We ran PBEsol on the Pd-Li compound PdLi3 (space group Pm-3m) (remark: doubtful) and found that its mean Fermi velocity ⟨vF⟩ is 7.517 10⁵ m/s.
We ran PBEsol on the Ag-Ni-Al compound Ag2NiAl (space group P3m1) (at 2.5 GPa) (remark: doubtful) and found that its mean Fermi velocity ⟨vF⟩ is 5.517 10⁵ m/s.
We ran revPBE on hcp Rh (space group P63/mmc) (+1% uniaxial strain along [0001]) (remark: doubtful) and found that its mean Fermi velocity ⟨vF⟩ is 3.695 10⁵ m/s.
We ran PBE on L12 GeNi3 and found that its mean Fermi velocity ⟨vF⟩ is 1.625 10⁵ m/s.
When L12 Pd3Ti is calculated with r2SCAN+rVV10, the mean Fermi velocity ⟨vF⟩ is 2.788 10⁵ m/s.
When gold monoiodide (space group Cmcm) is calculated with r2SCAN (remark: doubtful), the mean Fermi velocity ⟨vF⟩ is 4.334 10⁵ m/s.
When hafnium mononitride (space group P63/mmc) (-0.5% biaxial strain in the (0001) plane) is calculated with PBE (remark: doubtful), the mean Fermi velocity ⟨vF⟩ is 4.819 10⁵ m/s.
We ran WC on Fe3Al (space group Fm-3m) and found that its mean Fermi velocity ⟨vF⟩ is 2.344 10⁵ m/s and its largest single-site spin moment (m_max) is 2.309 μB. Measurements on it find an ordered moment of 2.14 μB (ordered bcc, for Fe, Fe site with eight Fe neighbours).
We ran PBE on gallium antimonide (space group P4/mmm) (remark: doubtful) and found that its mean Fermi velocity ⟨vF⟩ is 10.82 10⁵ m/s.
When Heusler TiCo2Sn (space group Fm-3m) is calculated with PBEsol, the mean Fermi velocity ⟨vF⟩ is 3.092 10⁵ m/s and the largest single-site spin moment (m_max) is 1.054 μB. Experiment gives TiCo2Sn (Fm-3m) an ordered moment of 1.03 μB (for Co, Moment per Co).
We ran PBEsol on CuIn (space group P-3m1) (on the lattice of AuIn) (remark: doubtful) and found that its mean Fermi velocity ⟨vF⟩ is 8.491 10⁵ m/s.
When AlAsBiP (space group Pmm2) is calculated with PBEsol, the mean Fermi velocity ⟨vF⟩ is 5.525 10⁵ m/s.
When alpha-manganese(II) telluride (-3% biaxial strain in the (0001) plane) is calculated with PBEsol, the mean Fermi velocity ⟨vF⟩ is 3.489 10⁵ m/s and the largest single-site spin moment (m_max) is 3.942 μB. In the lab, unstrained MnTe (NiAs type, P63/mmc) shows an ordered moment of 5 μB (for Mn).
When the Ag-In compound Ag3In (space group P-3m1) (+2.4% biaxial strain in the (0001) plane, other dimensions held) is calculated with PBEsol (remark: doubtful), the mean Fermi velocity ⟨vF⟩ is 11.31 10⁵ m/s.
When the Ti-Co-Ag-Al compound TiCoAgAl (space group P4mm) is calculated with SCAN (remark: doubtful), the mean Fermi velocity ⟨vF⟩ is 2.642 10⁵ m/s.
When molybdenum aluminum nitride (MoAlN2) (space group P4/mmm) (on the lattice of MoVN2) is calculated with r2SCAN+rVV10, the mean Fermi velocity ⟨vF⟩ is 5.673 10⁵ m/s.
We ran LDA (VWN) on L12 Au3Pd and found that its mean Fermi velocity ⟨vF⟩ is 7.881 10⁵ m/s.
When the Mo-Ag compound MoAg (space group R-3m) is calculated with PBE (remark: doubtful), the mean Fermi velocity ⟨vF⟩ is 6.074 10⁵ m/s.
We ran PBE on FeCo2Ge (space group Fm-3m) (on the lattice of FeCo2In) and found that its mean Fermi velocity ⟨vF⟩ is 6.416 10⁵ m/s and its largest single-site spin moment (m_max) is 3.157 μB.
We ran PBEsol on elemental silver (space group Im-3m) and found that its mean Fermi velocity ⟨vF⟩ is 13.76 10⁵ m/s, its isotropically averaged Drude plasma energy is 9.276 eV, its directionally averaged resistivity–mean free path product is 8.124 10⁻¹⁶ Ω m² and its total-energy difference E − E_P63/mmc is 39.20 meV atom⁻¹. Measurements on Ag (Fm-3m) find a plasma energy of 9 eV.
We ran PBE on the Li-Sc-Ta compound Li2ScTa (space group Pmm2) (+1.5% uniaxial strain along [100]) and found that its mean Fermi velocity ⟨vF⟩ is 3.386 10⁵ m/s.
We ran PBE on the Ce-Mg compound CeMg (space group Pm-3m) (+2.4% uniaxial strain along [001]) and found that its mean Fermi velocity ⟨vF⟩ is 0.957 10⁵ m/s, its energy relative to the unstrained structure is 0.818 meV atom⁻¹ and its uniaxial stress (tension positive) is 0.543 GPa.
When arsenic (space group Pm-3m) is calculated with LDA (remark: doubtful), the mean Fermi velocity ⟨vF⟩ is 16.14 10⁵ m/s.
When the Ni-Ag compound NiAg3 (space group P4/mmm) (-1% uniaxial strain along [110]) is calculated with PBEsol, the mean Fermi velocity ⟨vF⟩ is 5.392 10⁵ m/s, the energy relative to the unstrained structure is 0.321 meV atom⁻¹ and the uniaxial stress (tension positive) is -0.700 GPa.